First-principles data

Within HSE06 hybrid DFT, ZnPaCl$_6$ [C2/m, #12] is found to have a computed minimum direct band gap of 3.01 eV.

Within HSE06 hybrid DFT, CaPb$_4$Te$_5$ [I4/mmm, #139] is found to have a computed minimum direct band gap of 1.44 eV, a computed fundamental gap including spin–orbit effects of 0.46 eV and a computed minimum direct band gap with spin-orbit coupling of 0.46 eV.

CaBi$_4$O$_9$ [P2/c, #13] was studied in HSE06 hybrid DFT, where its computed minimum direct band gap equals 2.37 eV, its computed fundamental gap including spin–orbit effects equals 2.13 eV and its computed minimum direct band gap with spin-orbit coupling equals 2.34 eV.

Ca$_3$PdP$_2$ [Pnma, #62] was studied in r2SCAN meta-GGA, where its computed minimum direct band gap equals 0.41 eV.

CdSiAsP [Cc] was studied in HSE06 hybrid DFT, where its computed minimum direct band gap equals 1.82 eV and its computed fundamental gap including spin–orbit effects equals 1.80 eV.

SrAg2SnSeS3 [P1] was studied in HSE06 hybrid DFT, where its computed minimum direct band gap equals 1.61 eV, its computed fundamental gap including spin–orbit effects equals 0.94 eV and its computed minimum direct band gap with spin-orbit coupling equals 1.61 eV.

Na$_2$NiCl$_5$ [P2$_1$/m, #11] was studied in HSE06 hybrid DFT, where its computed minimum direct band gap equals 1.58 eV.

Within HSE06 hybrid DFT, cubic URb$_{2}$Br$_{6}$ [No. 225] is found to have a computed minimum direct band gap of 3.08 eV.

Within HSE06 hybrid DFT, Rb$_3$H$_3$As$_2$O$_8$ [P1, #1] is found to have a computed minimum direct band gap of 5.79 eV and a computed fundamental gap including spin–orbit effects of 5.79 eV.

Within HSE06 hybrid DFT, LiSc2Br6 [C2/c] is found to have a computed minimum direct band gap of 1.46 eV.

In the lab, ScNbO4 (P2/c) shows a band gap of 4.8 eV (monoclinic wolframite-type, powder, UV-vis diffuse reflectance) and an optical gap of 4.8 eV (from a fit with excitons, not a Tauc plot, at room temperature, by diffuse reflectance, on a powder). monoclinic wolframite scandium orthoniobate was studied in HSE06 hybrid DFT, where its computed minimum direct band gap equals 5.17 eV and its computed fundamental gap including spin–orbit effects equals 5.13 eV.

When PbO (Pbcm) is measured, the band gap is 2.7 eV (orthorhombic, indirect). When PbO (P4/nmm) is measured, the smallest direct gap is 2.84 eV (300 K, optical absorption). orthorhombic plumbous oxide was studied in HSE06 hybrid DFT, where its computed minimum direct band gap equals 3.26 eV, its computed fundamental gap including spin–orbit effects equals 2.85 eV and its computed minimum direct band gap with spin-orbit coupling equals 3.17 eV.

TiVO$_4$ [I4$_1$md, #109] was studied in HSE06 hybrid DFT, where its computed minimum direct band gap equals 2.23 eV.

Within HSE06 hybrid DFT, C26H10N4S4 [P-1] is found to have a computed minimum direct band gap of 0.94 eV and a computed fundamental gap including spin–orbit effects of 0.93 eV.

Within HSE06 hybrid DFT, Y2CuS4 [P21/c] is found to have a computed minimum direct band gap of 2.76 eV and a computed fundamental gap including spin–orbit effects of 2.68 eV.

Li$_4$BeF$_6$ [Cc, #9] was studied in HSE06 hybrid DFT, where its computed minimum direct band gap equals 10.30 eV and its computed fundamental gap including spin–orbit effects equals 10.29 eV.

Within HSE06 hybrid DFT, CsKCuSb [Cmcm, #63] is found to have a computed minimum direct band gap of 1.33 eV, a computed fundamental gap including spin–orbit effects of 1.19 eV and a computed minimum direct band gap with spin-orbit coupling of 1.32 eV.

Within r2SCAN+rVV10, KEuHgSb [F-43m, #216] is found to have a computed minimum direct band gap of 0.49 eV and a computed fundamental gap including spin–orbit effects of 0.30 eV.

Within r2SCAN meta-GGA, Tl$_2$SrV$_2$O$_7$ [R32, #155] is found to have a computed minimum direct band gap of 2.77 eV and a computed fundamental gap including spin–orbit effects of 2.64 eV.

Within HSE06 hybrid DFT, Ag$_3$OF [C2/m, #12] is found to have a computed minimum direct band gap of 1.31 eV, a computed fundamental gap including spin–orbit effects of 0.56 eV and a computed minimum direct band gap with spin-orbit coupling of 1.30 eV.

Within HSE06 hybrid DFT, copper diarsenate [C2/m, #12] is found to have a computed minimum direct band gap of 3.68 eV.

K$_6$Cl$_5$F [C2/m, #12] was studied in HSE06 hybrid DFT, where its computed minimum direct band gap equals 6.56 eV and its computed fundamental gap including spin–orbit effects equals 6.53 eV.

monoclinic UCs$_{5}$Se$_{5}$ [No. 12] was studied in HSE06 hybrid DFT, where its computed minimum direct band gap equals 1.81 eV.

Within HSE06 hybrid DFT, K3Ce3US8 [R-3m] is found to have a computed minimum direct band gap of 2.61 eV.

Within HSE06 hybrid DFT, KHClF [Ima2, #46] is found to have a computed minimum direct band gap of 6.53 eV and a computed fundamental gap including spin–orbit effects of 6.52 eV.

MgCuP [P6$_3$mc, #186] was studied in HSE06 hybrid DFT, where its computed minimum direct band gap equals 1.21 eV and its computed fundamental gap including spin–orbit effects equals 0.98 eV.

Within HSE06 hybrid DFT, K$_3$NdP$_2$S$_8$ [P2$_1$/c, #14] (remark: 4f levels left out) is found to have a computed minimum direct band gap of 3.47 eV.

Within HSE06 hybrid DFT, Fr$_3$NbF$_8$ [I-42m, #121] is found to have a computed minimum direct band gap of 6.12 eV, a computed fundamental gap including spin–orbit effects of 6.01 eV and a computed minimum direct band gap with spin-orbit coupling of 6.01 eV.

Ag(NH$_3$)$_2$F·2NH$_3$ [Pnna, #52] was studied in HSE06 hybrid DFT, where its computed minimum direct band gap equals 4.45 eV and its computed fundamental gap including spin–orbit effects equals 4.44 eV.

Cs2Ba3Cu2Sb2S10 [C2/m] was studied in HSE06 hybrid DFT, where its computed minimum direct band gap equals 2.48 eV, its computed fundamental gap including spin–orbit effects equals 2.40 eV and its computed minimum direct band gap with spin-orbit coupling equals 2.47 eV.

Within HSE06 hybrid DFT, Tl$_2$PbBeCl$_6$ [R3, #146] is found to have a computed minimum direct band gap of 4.75 eV, a computed fundamental gap including spin–orbit effects of 4.46 eV and a computed minimum direct band gap with spin-orbit coupling of 4.47 eV.

AgMoBr$_6$ [R-3, #148] was studied in HSE06 hybrid DFT (remark: In HSE06's run a moment on Mo fell from 1.90 to 1.03 μB. In many like cases that we examined, a state that kept its moment lay lower in HSE06, so this gap may be a higher state's, and far off), where its computed minimum direct band gap equals 0.30 eV.